Computed values

1. SnZnCu2S4 in I-4: CHGNet 0.3.0 (machine-learned potential) volume 20.4 Å³/atom [experiment: volume = 20.02 Å³/atom (293 K, diffraction)]
2. ordered InAs0.25Sb0.75 in Cm, under 0.5 GPa: r²SCAN volume 33.1 Å³/atom
3. Au5Cu3Sn8 in P2/m, +2% uniaxial strain along [001]: vdW-DF2 volume 26.3 Å³/atom
4. Ga2InLuO6 in P-3m1: PBEsol volume 11.8 Å³/atom
5. NbTaZrN3 in C2/c, -0.5% [001] uniaxial strain: CHGNet 0.3.0 (machine-learned potential) volume 11.3 Å³/atom
6. AlNbN2 in P3m1: PBE volume 12.1 Å³/atom
7. ordered Mg0.5Cd0.5Se in P3m1, P3m1 ordered phase, 25% dissimilar pairs: PET-OMat-S (machine-learned potential) volume 28.4 Å³/atom
8. Mo2W in Fmmm, +1% [001] uniaxial strain: EAM (force field) volume 15.8 Å³/atom
9. MnRh in Pm-3m: MACE-MPA-0 (machine-learned potential) (remark: not the ground state) volume 14.2 Å³/atom [experiment: volume = 14.10 Å³/atom (diffraction)]
10. Al4Sb3N in P-43m: PBEsol volume 22.9 Å³/atom
11. tetradymite-type Sb2SeTe2 in R-3m: r²SCAN+D3(BJ) volume 30.8 Å³/atom [experiment: volume = 30.32 Å³/atom (302 K, diffraction)]
12. B2 LaAg: PBE volume 28.1 Å³/atom [experiment: volume = 26.58 Å³/atom (diffraction)]
13. PdIrSi2 in Pmn21: r²SCAN volume 14.5 Å³/atom
14. Zr3CN2 in P-3m1, -2% equibiaxial strain in (0001): SevenNet-0 (machine-learned potential) volume 12.3 Å³/atom
15. SrFe2Al9 in P6/mmm: PBE volume 17.8 Å³/atom
16. FeNaAs in P4/nmm, -1% [001] uniaxial strain: PBE (remark: doubtful) volume 17.6 Å³/atom